Computed values

According to r²SCAN, SiC (space group Cm) has a minimum pair distance r_min around Si sites of 1.881 Å. At the LDA level, ordered In0.5Ga0.5P (space group P3m1) (under uniaxial strain of +0.8% in the [0001] direction) shows a mean atomic volume of 22.3 A^3/atom. According to MACE-MPA-0 (machine-learned potential), VSi4C5 (space group Imm2) has a mean atomic volume of 10.8 A^3/atom. At the PW91 level, HfZrNb2O8 (space group Pmm2) (+1% (001) biaxial strain) shows a mean atomic volume of 11.3 A^3/atom. At the GGA-PBEsol level, Sn2Ge3SiN8 (space group Cm) (+0.5% (001) biaxial strain) shows a lowest zone-center optical phonon frequency (negative if imaginary) of 123.7 cm⁻¹. According to PBE0@PBE, pyrochlore Cd2Sb2O7 has a calculated smallest valence-to-conduction band gap at the same k-point of 2.620 eV. According to GGA-PBEsol, Ga8As7P (space group P3m1) (-0.8% biaxial strain in the (0001) plane) has a unit-cell parameter a of 3.937 Å, a lattice parameter c of 26.24 Å, a D_calc of 5.247 g/cm³, an average nearest-neighbor distance of 2.417 Å, a d_min(Ga–first shell) of 2.367 Å and a longest Ga–X distance (X = first-shell neighbor) of 2.458 Å. According to GGA-PBE, Pb2TiRuO6 (space group Pmm2) (-0.8% biaxial strain in the (001) plane) has a largest local magnetic moment (spin contribution) of 0.448 μB, a strain energy per atom of 1.135 meV atom⁻¹ and an average in-plane stress (tensile positive) of -1.827 GPa. According to LDA, rhombohedral NaNbO3 (space group R3c) has a unit-cell parameter a of 5.413 Å, a lattice parameter c of 13.56 Å and a D_calc of 4.744 g/cm³. When it is measured, a = 5.481, c = 13.685 Å (12 K, neutron powder diffraction). When NaNbO3 (orthorhombic, Pbcm) is measured, the density is 4.55 g/cm³. At the r²SCAN level, ordered Sn0.5Ge0.5 (space group I-4m2) (+1% (110) biaxial strain) shows a density of states N(E) averaged over approximately EF ± 0.2 eV of 0.406 states/eV per atom, an average band velocity magnitude at EF of 12.86 10⁵ m/s, a strain energy per atom of 1.851 meV atom⁻¹ and an average in-plane stress (tensile positive) of 1.215 GPa. At the GLLB-SC level, an ultrathin sheet of SnZnS2 shows a calculated bandgap of 2.99 eV. At the GGA-PBEsol level, Cu2NI (space group C2) shows a density of states N(E) averaged over approximately EF ± 0.2 eV of 0.687 states/eV per atom and an average band velocity magnitude at EF of 3.390 10⁵ m/s. At the GGA-PBEsol level, BaS2 (space group C2/c) shows a total (electronic + ionic) dielectric constant of 10.3. At the GGA-PBE level, CrCuAs (space group P-62m) (remark: not the ground state) shows a density of states N(E) averaged over approximately EF ± 0.2 eV of 0.458 states/eV per atom, a spin polarization around the Fermi energy of 40.31 % and a largest local magnetic moment (spin contribution) of 3.461 μB. According to r²SCAN, perovskite KZnF3 (space group Pm-3m) (under uniaxial strain of -1.5% in the [001] direction) has a D_calc of 4.063 g/cm³, an average nearest-neighbor distance of 2.181 Å, a d_min(Zn–first shell) of 1.995 Å, a longest Zn–X distance (X = first-shell neighbor) of 2.034 Å and a mean transverse strain ε_trans of 0.426 %. Measurements on unstrained KZnF3 (perovskite, Pm-3m) find a density of 4.02 g/cm³. At the GGA-PBEsol level, 8H-ZnS (space group P63mc) shows a CBM effective mass of 0.17 m₀. When ZnS (phase not stated) is measured, the electron mass is 0.28 m_e (300 K).